First-principles data

Within GGA-PBE, MgZn2O3 (space group Cmc21) (Cmc21 order with 44% unlike pairs) is found to have a density of 4.561 g/cm³, a mean distance to the nearest neighbour of 1.993 Å, a lattice constant a of 3.299 Å, a lattice constant b of 17.04 Å and a lattice constant c of 5.258 Å. Within MACE-MPA-0 (machine-learned potential), NaTl-type LiCd is found to have a volume of 19.2 Å³ per atom. Within r²SCAN, FeOF (iron oxyfluoride) (space group Pmn21) (-2.4% biaxial strain in the (001) plane) is found to have a volume of 10.7 Å³ per atom. pyrite-type palladium disulfide (space group Pa-3) was studied in r2SCAN+rVV10, where its density of states within about 0.4 eV of the Fermi level equals 0.546 states/eV per atom. PdNi2Si3 (space group P4mm) was studied in GGA-PBE, where its density of states within about 0.4 eV of the Fermi level equals 0.277 states/eV per atom. C2Si5 (space group R3m) was studied in GGA-PBE, where its formation energy equals 0.62 eV per atom. Within r²SCAN, Fe4AsPCl2 (space group P4mm) (spins ferromagnetic) is found to have a computed band gap of 0.00 eV. GaB3N4 (space group C2/m) was studied in rev-vdW-DF2, where its volume equals 10.0 Å³ per atom. Within PBE+D3(BJ), SnZnO2 (space group P4mm) is found to have a lowest optical phonon at the zone centre (negative if imaginary) of 144.5 cm⁻¹. Within r2SCAN+rVV10, KLaTi2O6 (space group Amm2) (+1.2% shear strain between [001] and [100]) (remark: doubtful) is found to have a hole mass (harmonic mean over directions) of 1.270 m_e. Within GGA-PBEsol, B2 RuTi (space group Pm-3m) is found to have a density of states within about 0.2 eV of the Fermi level of 0.267 states/eV per atom and a mean Fermi velocity of 6.361 10⁵ m/s. Within GGA-PBEsol, Ga3PAs2 (space group P3m1) is found to have a bulk modulus of 74 GPa. Measurements on MnWO4 (monoclinic, P2/c) find a formation enthalpy of -1305 kJ/mol (298 K). Within GGA-PBEsol, MnWO4 (space group Cmmm) (spins ferromagnetic) is found to have a formation energy of -1.96 eV per atom. Experimentally, Ni3Fe (Pm-3m) has a volume of 11.14 Å³/atom (diffraction). Within PET-OMat-S (machine-learned potential), Ni3Fe (space group I4/mmm) is found to have a volume of 11.0 Å³ per atom. Within GGA-PBEsol, MgCuAl4O8 (space group F-43m) is found to have a formation energy of -2.73 eV per atom. Within MACE-MPA-0 (machine-learned potential), TiSiC2 (space group P63mc) (remark: without LO-TO splitting) is found to have a highest zone-center phonon frequency of 634 cm⁻¹. Ta2AsP (space group Imm2) was studied in MS2, where its density of states within about 0.2 eV of the Fermi level equals 0.129 states/eV per atom. Within GGA-PBE, AgSbTi2O6 (space group R3) (-2.25% biaxial strain in the (0001) plane, other dimensions held) is found to have a mean electron effective mass of 1.27 electron masses. Within MACE-MPA-0 (machine-learned potential), ZnNiO2 (space group R-3m) is found to have a volume of 9.9 Å³ per atom. Sc2InN3 (space group Immm) (+2.4% biaxial strain in the (001) plane, other dimensions held) was studied in GGA-PBEsol (remark: without LO-TO splitting), where its highest zone-center phonon frequency equals 521 cm⁻¹. L12 trinickel silicide was studied in r²SCAN, where its volume equals 10.4 Å³ per atom. CaSO4 (calcium sulfate) (space group F-43m) (-1% uniaxial strain along [111]) was studied in GGA-PBE, where its energy relative to the unstrained cell equals 0.216 meV/atom and its uniaxial stress, positive in tension equals -0.234 GPa. LuH3O3 (space group P63) was studied in PET-MAD-S 1.6 (machine-learned potential), where its volume equals 8.1 Å³ per atom. When unstrained BaTiO3 (Pm-3m) is measured, the band gap is 3.41 eV (thermal gap from high-temperature equilibrium conductivity (above 600 C), conductivity minimum vs PO2). Within GW (G₀W₀@PBE), cubic barium titanate (-3% biaxial strain in the (111) plane, other dimensions held) is found to have a computed smallest direct gap of 3.120 eV.